Within vdW-DF3-opt2, PbHg₂Sn₃S₆ [P3̄1m] is found to have a cell volume per atom of 24 Å3/atom.

ScIrRh6 [Fm-3m] was studied in r²SCAN+SOC, where its cell volume per atom equals 14 Å3/atom.

Pt₂W [I4/mmm] was studied in HSE06, where its cell volume per atom equals 15 Å3/atom.

Within GFN1-xTB (tight binding), Ga₅AlN₆ [R3] is found to have a cell volume per atom of 13 Å3/atom.

Within HSEsol+SOC, RuMo₃ [Immm] is found to have a cell volume per atom of 15 Å3/atom.

Rb3NaAuICl2 [Pm] was studied in r²SCAN+D3(BJ)-ATM, where its cell volume per atom equals 36 Å3/atom.

Within r2SCAN, Sn₂MgSb₂ [Cmc2₁] is found to have a cell volume per atom of 29 Å3/atom.

AgAu₄ [C2/m] was studied in r2SCAN, where its cell volume per atom equals 17 Å3/atom.

Within PBEsol, Rh₆AsP₃ [Fmm2] is found to have a cell volume per atom of 14 Å3/atom.

Within PBEsol, In₂ScN₃ [Immm] is found to have a cell volume per atom of 12 Å3/atom.

In experiments on CdTe (F-43m), the volume is 34.01 Å³/atom (diffraction). Within PBEsol, cadmium(II) telluride (CdTe) [R3m] is found to have a cell volume per atom of 34 Å3/atom.

Sc6Co2NiPt3 [I4mm] was studied in r2SCAN (remark: doubtful), where its cell volume per atom equals 17 Å3/atom.

Within MACE-MPA-0+D3(BJ) (machine-learned potential), La₃SrBa₂N₃O₃ [Cm] is found to have a cell volume per atom of 19 Å3/atom.

Within MACE-MPA-0 (machine-learned potential), Ni₂SrSi₂ [I4/mmm] is found to have a cell volume per atom of 17 Å3/atom.

Within r2SCAN, Hg₂Cu₂La [Fmmm] is found to have a cell volume per atom of 21 Å3/atom.

Ti₂ZrS₂Se₄ [C2/m] was studied in r²SCAN+rVV10, where its cell volume per atom equals 22 Å3/atom.